{"compound": "HfZrO4", "space_group": "Pmmn", "method": "r2SCAN", "lattice parameter along the a axis [angstrom]": 3.582, "b lattice parameter [angstrom]": 3.582, "c-axis length [angstrom]": 10.40, "density [g/cm^3]": 8.307, "average nearest-neighbor distance [angstrom]": 2.064, "shortest center-to-vertex distance in the O coordination polyhedron [angstrom]": 2.057}
{"compound": "Bi6YNa", "space_group": "P4/mmm", "system": "biaxial ε∥ = -1%, (001) plane", "method": "PBEsol", "lattice parameter along the a axis [angstrom]": 4.778, "c-axis length [angstrom]": 10.13, "density [g/cm^3]": 9.812, "average nearest-neighbor distance [angstrom]": 3.378, "shortest center-to-vertex distance in the Y coordination polyhedron [angstrom]": 3.378, "largest Y–ligand distance in the first coordination shell [angstrom]": 3.470}
{"compound": "Bi3AsO7", "space_group": "P-1", "method": "PBE", "lattice parameter along the a axis [angstrom]": 6.448, "b lattice parameter [angstrom]": 7.143, "c-axis length [angstrom]": 7.570, "density [g/cm^3]": 8.324, "average nearest-neighbor distance [angstrom]": 2.008, "shortest center-to-vertex distance in the As coordination polyhedron [angstrom]": 1.838}
{"compound": "ZnB2CSi", "space_group": "Pmn2_1", "system": "at p = 4.5 GPa", "method": "PBEsol", "lattice parameter along the a axis [angstrom]": 2.845, "b lattice parameter [angstrom]": 10.32, "c-axis length [angstrom]": 3.873, "density [g/cm^3]": 3.711, "average nearest-neighbor distance [angstrom]": 1.834, "shortest center-to-vertex distance in the B coordination polyhedron [angstrom]": 1.585}
{"compound": "NbTiSi4", "space_group": "F222", "method": "PBE", "lattice parameter along the a axis [angstrom]": 4.822, "b lattice parameter [angstrom]": 8.342, "c-axis length [angstrom]": 8.624, "density [g/cm^3]": 4.846, "average nearest-neighbor distance [angstrom]": 2.550}
{"compound": "TmMo2Fe10", "space_group": "Immm", "method": "PBE", "lattice parameter along the a axis [angstrom]": 4.714, "b lattice parameter [angstrom]": 8.482, "c-axis length [angstrom]": 8.538}
{"compound": "WTaC2", "space_group": "R-3m", "system": "+1.6% axial strain in the [1-100] direction", "method": "PBEsol", "lattice parameter along the a axis [angstrom]": 3.145, "c-axis length [angstrom]": 15.11, "density [g/cm^3]": 15.12, "average nearest-neighbor distance [angstrom]": 2.193, "shortest center-to-vertex distance in the W coordination polyhedron [angstrom]": 2.187, "largest W–ligand distance in the first coordination shell [angstrom]": 2.200}
{"compound": "GeSi2", "space_group": "P3m1", "method": "LDA", "lattice parameter along the a axis [angstrom]": 3.871, "c-axis length [angstrom]": 18.95, "density [g/cm^3]": 3.478, "average nearest-neighbor distance [angstrom]": 2.358}
{"compound": "Fe2LiNaF6", "space_group": "Amm2", "system": "-2% axial strain in the [001] direction", "method": "PBEsol", "lattice parameter along the a axis [angstrom]": 7.482, "b lattice parameter [angstrom]": 2.841, "c-axis length [angstrom]": 9.974, "density [g/cm^3]": 4.003, "average nearest-neighbor distance [angstrom]": 2.067, "shortest center-to-vertex distance in the Fe coordination polyhedron [angstrom]": 2.049}
{"compound": "Ca2H3NO6", "space_group": "P-62m", "method": "r2SCAN", "lattice parameter along the a axis [angstrom]": 6.325, "c-axis length [angstrom]": 3.338, "density [g/cm^3]": 2.774, "average nearest-neighbor distance [angstrom]": 1.312}
{"compound": "SnTi2Sr3O9", "space_group": "P4/mmm", "method": "PBE", "lattice parameter along the a axis [angstrom]": 4.006, "c-axis length [angstrom]": 11.97, "density [g/cm^3]": 5.370, "average nearest-neighbor distance [angstrom]": 2.140, "shortest center-to-vertex distance in the Sn coordination polyhedron [angstrom]": 2.003, "largest Sn–ligand distance in the first coordination shell [angstrom]": 2.092}
{"compound": "TaNI", "system": "sheet", "method": "LDA", "lattice parameter along the a axis [angstrom]": 3.319, "average nearest-neighbor distance [angstrom]": 2.317, "thickness between the outermost atoms [angstrom]": 8.087}
{"compound": "Sn2S2TeSe", "space_group": "P3m1", "method": "PBE+D3(BJ)", "lattice parameter along the a axis [angstrom]": 3.797, "c-axis length [angstrom]": 24.25, "density [g/cm^3]": 5.574, "average nearest-neighbor distance [angstrom]": 2.693}
{"compound": "21R-SiC", "system": "biaxial ε∥ = +0.8%, (0001) plane", "method": "PBEsol", "lattice parameter along the a axis [angstrom]": 3.105, "c-axis length [angstrom]": 52.81, "density [g/cm^3]": 3.170, "average nearest-neighbor distance [angstrom]": 1.892, "shortest center-to-vertex distance in the C coordination polyhedron [angstrom]": 1.891, "largest C–ligand distance in the first coordination shell [angstrom]": 1.899, "experiment": "unstrained SiC (21R (ccchcch stacking), R3m): a = 3.073, c = 52.78 Å (hexagonal axes); unstrained SiC (hexagonal, P63mc): density = 3.2 g/cm³ (300 K)"}
{"compound": "WMo2Si6", "space_group": "C222", "system": "-1.6% uniaxial strain along [010]", "method": "PBEsol", "lattice parameter along the a axis [angstrom]": 4.591, "b lattice parameter [angstrom]": 7.803, "c-axis length [angstrom]": 6.614, "density [g/cm^3]": 7.628, "average nearest-neighbor distance [angstrom]": 2.556, "shortest center-to-vertex distance in the Mo coordination polyhedron [angstrom]": 2.561}
{"compound": "ZnCaAsF", "space_group": "P-6m2", "system": "at p = 6 GPa", "method": "PBEsol", "lattice parameter along the a axis [angstrom]": 4.801, "c-axis length [angstrom]": 4.403, "density [g/cm^3]": 3.767, "average nearest-neighbor distance [angstrom]": 2.201}
{"compound": "In3SbBi2", "space_group": "Pmm2", "system": "biaxial ε∥ = -2%, (001) plane", "method": "PBEsol", "lattice parameter along the a axis [angstrom]": 4.708, "b lattice parameter [angstrom]": 14.40, "c-axis length [angstrom]": 5.024, "density [g/cm^3]": 8.619, "average nearest-neighbor distance [angstrom]": 3.042, "shortest center-to-vertex distance in the Sb coordination polyhedron [angstrom]": 3.010}
{"compound": "WMo2NbSe8", "space_group": "Pmm2", "system": "biaxial ε∥ = +1.5%, (010) plane", "method": "r2SCAN+D3(BJ)", "lattice parameter along the a axis [angstrom]": 3.392, "b lattice parameter [angstrom]": 12.81, "c-axis length [angstrom]": 5.879, "density [g/cm^3]": 7.154, "average nearest-neighbor distance [angstrom]": 2.545, "shortest center-to-vertex distance in the Mo coordination polyhedron [angstrom]": 2.539}
{"compound": "HgZn3Se2Te2", "space_group": "P3m1", "system": "-1.5% biaxial strain in the (0001) plane", "method": "PBE", "lattice parameter along the a axis [angstrom]": 4.217, "c-axis length [angstrom]": 14.35, "density [g/cm^3]": 6.084, "average nearest-neighbor distance [angstrom]": 2.580, "shortest center-to-vertex distance in the Te coordination polyhedron [angstrom]": 2.626, "largest Te–ligand distance in the first coordination shell [angstrom]": 2.798}
{"compound": "PtNi", "space_group": "R-3m", "method": "PBE", "lattice parameter along the a axis [angstrom]": 2.716, "c-axis length [angstrom]": 12.74, "density [g/cm^3]": 15.53, "average nearest-neighbor distance [angstrom]": 2.640}
{"compound": "tetragonal PbTiO3", "space_group": "P4mm", "method": "PBEsol", "lattice parameter along the a axis [angstrom]": 3.869, "c-axis length [angstrom]": 4.201, "density [g/cm^3]": 8.002, "average nearest-neighbor distance [angstrom]": 1.996, "experiment": "a = 3.902, c = 4.147 Å (tetragonal), density = 7.9 g/cm³ (single crystal)"}
{"compound": "W2ZnCdO8", "space_group": "P2", "system": "+1.5% axial strain in the [010] direction", "method": "LDA", "lattice parameter along the a axis [angstrom]": 4.753, "b lattice parameter [angstrom]": 5.855, "c-axis length [angstrom]": 4.952, "density [g/cm^3]": 8.115, "average nearest-neighbor distance [angstrom]": 1.887, "shortest center-to-vertex distance in the Zn coordination polyhedron [angstrom]": 2.028}
{"compound": "Ag3Sb", "space_group": "Pmmn", "method": "PBEsol", "lattice parameter along the a axis [angstrom]": 4.813, "b lattice parameter [angstrom]": 5.902, "c-axis length [angstrom]": 5.246, "density [g/cm^3]": 9.926, "average nearest-neighbor distance [angstrom]": 2.917, "smallest separation between any silver atom and another atom [angstrom]": 2.903, "experiment": "a = 4.85, b = 5.99, c = 5.24 Å (diffraction, on the paper's own axes); Ag3Sb (dyscrasite, Pmm2): density = 9.76 g/cm³ (calculated from X-ray cell)"}
{"compound": "SnCdGe2O7", "space_group": "C2", "method": "r2SCAN", "lattice parameter along the a axis [angstrom]": 6.912, "b lattice parameter [angstrom]": 8.670, "c-axis length [angstrom]": 4.866, "density [g/cm^3]": 5.688, "average nearest-neighbor distance [angstrom]": 1.817, "angle between the a and c axes of the conventional cell [deg]": 102.1}
{"compound": "Sn2Cu3Ag2Pd", "space_group": "Pm", "method": "PBE", "lattice parameter along the a axis [angstrom]": 5.061, "b lattice parameter [angstrom]": 4.590, "c-axis length [angstrom]": 5.693, "density [g/cm^3]": 9.420, "average nearest-neighbor distance [angstrom]": 2.771, "angle between the a and c axes of the conventional cell [deg]": 91.03}
{"compound": "Gd4SrBaO8", "space_group": "Pmc2_1", "method": "PBE+U", "lattice parameter along the a axis [angstrom]": 3.513, "b lattice parameter [angstrom]": 12.28, "c-axis length [angstrom]": 10.43}
{"compound": "RuRhCo2", "space_group": "C2/m", "system": "+2% biaxial strain in the (100) plane", "method": "PBE", "lattice parameter along the a axis [angstrom]": 8.435, "b lattice parameter [angstrom]": 2.676, "c-axis length [angstrom]": 4.652, "density [g/cm^3]": 10.35, "average nearest-neighbor distance [angstrom]": 2.576, "shortest center-to-vertex distance in the Rh coordination polyhedron [angstrom]": 2.604}
{"compound": "Ga4InAlP4As2", "space_group": "Cm", "system": "biaxial ε∥ = +1%, (100) plane", "method": "PBEsol", "lattice parameter along the a axis [angstrom]": 6.816, "b lattice parameter [angstrom]": 11.97, "c-axis length [angstrom]": 6.909, "density [g/cm^3]": 4.350, "average nearest-neighbor distance [angstrom]": 2.400, "shortest center-to-vertex distance in the Al coordination polyhedron [angstrom]": 2.408}
{"compound": "Al4GaIn2P7", "space_group": "Imm2", "system": "biaxial ε∥ = +0.5%, (001) plane", "method": "PBE", "lattice parameter along the a axis [angstrom]": 3.997, "b lattice parameter [angstrom]": 28.00, "c-axis length [angstrom]": 5.607, "density [g/cm^3]": 3.304, "average nearest-neighbor distance [angstrom]": 2.411, "shortest center-to-vertex distance in the In coordination polyhedron [angstrom]": 2.539}
{"compound": "WMo3N4", "space_group": "Fmm2", "system": "+0.8% uniaxial strain along [010]", "method": "PBEsol", "lattice parameter along the a axis [angstrom]": 5.666, "b lattice parameter [angstrom]": 5.738, "c-axis length [angstrom]": 9.853, "density [g/cm^3]": 10.94, "average nearest-neighbor distance [angstrom]": 2.156, "shortest center-to-vertex distance in the Mo coordination polyhedron [angstrom]": 2.154}
{"compound": "AlGa3Zn2O8", "space_group": "R-3m", "method": "PBEsol", "lattice parameter along the a axis [angstrom]": 5.877, "c-axis length [angstrom]": 14.28, "density [g/cm^3]": 5.770, "average nearest-neighbor distance [angstrom]": 1.952, "shortest center-to-vertex distance in the O coordination polyhedron [angstrom]": 1.933, "largest O–ligand distance in the first coordination shell [angstrom]": 1.998}
{"compound": "LiI", "space_group": "Fm-3m", "method": "PBE", "lattice parameter along the a axis [angstrom]": 6.017, "density [g/cm^3]": 4.081, "average nearest-neighbor distance [angstrom]": 3.009, "experiment": "a = 6 Å (rock salt, X-ray diffraction), density = 4.061 g/cm³ (single crystal, 298 K)"}